According to EAM (force field), NiPt in R-3m (+1.5% biaxial strain in the (10-10) plane) has a volume of 13 Å³ per atom.
At the HSE06 level, Ti3Mo3Ge2Si in P-62m shows a volume of 15 Å³ per atom.
According to r2SCAN, Pd2CuZn6 in P-62m has a volume of 14 Å³ per atom.
At the SevenNet-l3i5+D3(BJ) (machine-learned potential) level, Ba2CuNiO4 in C2/m (-1% biaxial strain in the (001) plane) shows a volume of 16 Å³ per atom.
Measurements on KNO3 (R3m) find a volume of 15.04 Å³/atom (123 K, diffraction). At the HSE06 level, KNO3 in Pmmn shows a volume of 15 Å³ per atom.
According to HSE06, MgY2Rh2 in Immm (at 3 GPa) has a volume of 20 Å³ per atom.
In the lab, Se (R-3) at ambient pressure shows a volume of 27.51 Å³/atom (diffraction). At the LDA level, rhombohedral Se in R-3 (at 8 GPa) shows a volume of 20 Å³ per atom.
According to LAK, HfRu2Sb2Zr in P-4m2 (+2.4% uniaxial strain along [110]) has a volume of 22 Å³ per atom.
According to HSE06, FeGa2Se4 in P-42m (remark: not the ground state) has a volume of 25 Å³ per atom.
At the MACE-MPA-0+D3(BJ) (machine-learned potential) level, SiN2 in Pa-3 (+1% uniaxial strain along [110]) shows a volume of 7 Å³ per atom.
According to MS0, Mg3Cd3Pt4Au2 in I4/mmm has a volume of 16 Å³ per atom.
At the LDA level, Bi2Cl2STe in P3m1 (-1% uniaxial strain along [0001]) shows a volume of 28 Å³ per atom.
At the MS2 level, AlCsSSe in Ama2 (+0.5% uniaxial strain along [001]) shows a volume of 37 Å³ per atom.
According to r2SCAN, Mg3N4SnSr in Cm (+2.25% biaxial strain in the (001) plane) has a volume of 14 Å³ per atom.
At the r²SCAN+D3(BJ) level, Cu3Ga3S3SeTe2 in P31m shows a volume of 23 Å³ per atom.
According to PBEsol, AsBiGaIn in I212121 has a volume of 30 Å³ per atom.
According to BEEF-vdW, Fe2MnPt in R-3m (remark: not the ground state) has a volume of 14 Å³ per atom.
At the r2SCAN level, Al2H6Ra in R3m shows a volume of 18 Å³ per atom.
According to PET-MAD-S 1.6 (machine-learned potential), CdLa2 in Cmcm (remark: doubtful: it relaxed to a cell whose proportions differ from the given one's by over 8%) has a volume of 32 Å³ per atom.
At the PBEsol level, Pt2SnSr2 in Immm shows a volume of 24 Å³ per atom.
As measured, Pt (Fm-3m) has a volume of 15.09 Å³/atom (diffraction). According to SCAN, Pt in I4/mmm has a volume of 15 Å³ per atom.
According to PBEsol, AgAu2Zn in Fm-3m (at 16 GPa) has a volume of 15 Å³ per atom.
According to PET-OMat-S (machine-learned potential), CdMg5Sn2Zn4 in I4/mmm (+0.8% biaxial strain in the (001) plane) has a volume of 20 Å³ per atom.
At the HSE06+D3 level, Al4Br2ClIS4 in P1 shows a volume of 29 Å³ per atom.